Calculated properties

rigid-ion Morse (force field) predicts that ZrGeSi2O8 (P2/m) has a volume of 9.7 Å³ per atom.
DFT-PBE gives cubic SrV2O6 (Fm-3m) a volume of 11.9 Å³ per atom. Measurements on SrV2O6 (Pnma) find a volume of 12.49 Å³/atom (diffraction).
BLYP predicts that orthorhombic Ca2TiSnO6 (Amm2) has a volume of 14.8 Å³ per atom.
SevenNet-0 (machine-learned potential) gives HfZrVN3 (P3m1) a volume of 10.8 Å³ per atom.
DFT-PBEsol gives cubic MgZnSc4O8 (F-43m) (+1.2% uniaxial strain along [001]) a volume of 11.9 Å³ per atom.
DFT-r2SCAN predicts that MgCu2-type HfMo2 (-0.5% uniaxial strain along [110]) has a volume of 17.9 Å³ per atom. Experimentally, unstrained HfMo2 (Fd-3m) has a volume of 17.97 Å³/atom (diffraction).
PET-MAD-S 1.6 (machine-learned potential) predicts that trigonal TaPb2CGe2 (P3m1) (at 1 GPa) has a volume of 21.8 Å³ per atom.
DFT-PBE gives tetragonal Ru2PtNi (P4mm) a volume of 13.6 Å³ per atom.
DFT (LDA) gives tetragonal In5Bi3 (I4/mcm) (-1% uniaxial strain along [110]) a volume of 26.9 Å³ per atom.
SevenNet-l3i5 (machine-learned potential) predicts that tetragonal LuAlO3 (I4/mcm) has a volume of 10.0 Å³ per atom.
optB88-vdW gives monoclinic TiRu3O8 (C2/m) (-2% uniaxial strain along [001]) a volume of 10.7 Å³ per atom.
revPBE gives monoclinic Ga2O3 a volume of 11.5 Å³ per atom. Experiment gives Ga2O3 (C2/m) a volume of 10.44 Å³/atom (273 K, diffraction).
PET-MAD-S 1.6 (machine-learned potential) predicts that rhombohedral SnSb2P2I2 (R3m) has a volume of 29.0 Å³ per atom.
MACE-MPA-0 (machine-learned potential) predicts that B2 MgAg has a volume of 18.5 Å³ per atom. As measured, MgAg (Pm-3m) has a volume of 16.85 Å³/atom (diffraction).
Stillinger-Weber (force field) predicts that Cd2SeS (Ima2) has a volume of 26.2 Å³ per atom.
DFT (LDA) gives h-BN a volume of 8.5 Å³ per atom. Measurements on it find a volume of 9.04 Å³/atom (diffraction).
DFT-PBE predicts that SnC2 (P-3m1) has a volume of 13.4 Å³ per atom.
rigid-ion Morse (force field) predicts that ilmenite-type ZnSnO3 (R-3) (+0.5% biaxial strain in the (0001) plane) has a volume of 11.3 Å³ per atom.
DFT-PBE predicts that tetragonal ZrCuInBi (P4/nmm) (+2% biaxial strain in the (001) plane) has a volume of 21.7 Å³ per atom.
DFT-PBEsol predicts that tetragonal Cs2MnF4 (I4/mmm) (at 2 GPa) has a volume of 18.5 Å³ per atom.
WC predicts that cubic perovskite SrHfO3 has a volume of 13.8 Å³ per atom.
PET-OMat-S (machine-learned potential) predicts that rhombohedral LiAgTa2O6 (R32) (+3% biaxial strain in the (0001) plane) has a volume of 12.2 Å³ per atom.
rev-vdW-DF2 predicts that PbSnSSe (Amm2) has a volume of 26.5 Å³ per atom.
DFT-PBE gives pre-perovskite PbTiO3 (I4/m) (+2% uniaxial strain along [110]) a volume of 15.5 Å³ per atom. Experimentally, unstrained PbTiO3 (I4/m) has a volume of 14.65 Å³/atom (293 K, diffraction).
DFT-r2SCAN predicts that hexagonal CdTe has a volume of 35.3 Å³ per atom. Experiment gives CdTe (F-43m) a volume of 34.01 Å³/atom (diffraction).
DFT (LDA) predicts that tetragonal CuSbBiS (P4/nmm) (at 3 GPa) has a volume of 20.9 Å³ per atom.
vdW-DF-cx gives ZrNCl (R-3m) (at 4.5 GPa) a volume of 16.0 Å³ per atom. As measured, ZrNCl (R-3m) at ambient pressure has a volume of 17.29 Å³/atom (diffraction).
PBE+U gives rhombohedral AgCr11O17 (R3m) a volume of 12.7 Å³ per atom.
MACE-MPA-0+D3(BJ) (machine-learned potential) predicts that beta-Ge3N4 (+2% biaxial strain in the (0001) plane) has a volume of 12.8 Å³ per atom.
PET-OMat-S (machine-learned potential) predicts that orthorhombic MoAg (Cmmm) (remark: doubtful: it relaxed to a cell whose proportions differ from the given one's by over 8%) has a volume of 16.4 Å³ per atom.
PET-OMat-S+D3(BJ) (machine-learned potential) gives monoclinic Cd3ZnSe2Te2 (Cm) (-1% uniaxial strain along [001]) a volume of 29.8 Å³ per atom.
DFT-PBE gives rhombohedral ScBiAl2O6 (R3) a volume of 10.7 Å³ per atom.